Simulation summary

Task: estimate the r²SCAN result for ZrTi5Zn6 in Immm.
Answer: log moment slope with log volume 12.2 and hydrostatic bulk modulus 112 GPa

Task: estimate the r²SCAN result for monoclinic Pr₂Fe₂Si₂C in #12 (remark: 4f moments left out).
Answer: log moment slope with log volume 1.62 and hydrostatic bulk modulus 83.7 GPa

Task: estimate the r²SCAN result for tetragonal FeCo₄ in #87.
Answer: log moment slope with log volume 0.43 and hydrostatic bulk modulus 201 GPa

Q: What does r²SCAN give for hexagonal HfFeSn in #189?
A: The log moment slope with log volume is 2.18 and the hydrostatic bulk modulus is 122 GPa.

Q: What does r²SCAN give for LaCr4Se8 in R-3m?
A: The log moment slope with log volume is 0.32 and the hydrostatic bulk modulus is 46.6 GPa.

Task: estimate the r²SCAN result for CaCu5-type GdCo₅.
Answer: log moment slope with log volume 0.37 and hydrostatic bulk modulus 143 GPa

Q: What does r²SCAN give for FeCoRuAl in F-43m?
A: The log moment slope with log volume is 0.63 and the hydrostatic bulk modulus is 205 GPa.

Task: estimate the r2SCAN+U result for monoclinic LuFe₂O₄ in #6.
Answer: log moment slope with log volume 0.01 and hydrostatic bulk modulus 160 GPa
In the lab, it shows a bulk modulus of 170 GPa (M2 monoclinic Pm high-pressure form, powder, 298 K, high-pressure phase, extrapolated to zero pressure, synchrotron XRD).

Q: What does r²SCAN give for monoclinic La₂AgSi₂ in #12?
A: The log moment slope with log volume is 0.72 and the hydrostatic bulk modulus is 69.1 GPa.

Q: What does r²SCAN give for monoclinic Ca₃Fe₂Cu₂As₄ in #13?
A: The log moment slope with log volume is 0.34 and the hydrostatic bulk modulus is 69.7 GPa.

Task: estimate the r²SCAN result for tetragonal LaYMn₄Si₄ in #123.
Answer: log moment slope with log volume 0.80 and hydrostatic bulk modulus 88.5 GPa

Q: What does r²SCAN give for tetragonal ScZr₃Pd₄ in #139?
A: The log moment slope with log volume is 3.19 and the hydrostatic bulk modulus is 136 GPa.

Q: What does r²SCAN give for orthorhombic BaCrS₃ in #62?
A: The log moment slope with log volume is 0.45 and the hydrostatic bulk modulus is 48.4 GPa.

Q: What does r²SCAN give for HfMn4Zn in F-43m?
A: The log moment slope with log volume is 1.80 and the hydrostatic bulk modulus is 60.2 GPa.

Q: What does r2SCAN+U give for ReO3-type iron trifluoride in #221?
A: The log moment slope with log volume is 0.07 and the hydrostatic bulk modulus is 115 GPa.
When FeF3 (R-3c) is measured, the bulk modulus is 12 GPa (powder, high-pressure energy-dispersive X-ray diffraction).

Task: estimate the r2SCAN+rVV10 result for monoclinic V₂TeSe₃ in #6.
Answer: log moment slope with log volume 0.49 and hydrostatic bulk modulus 34.6 GPa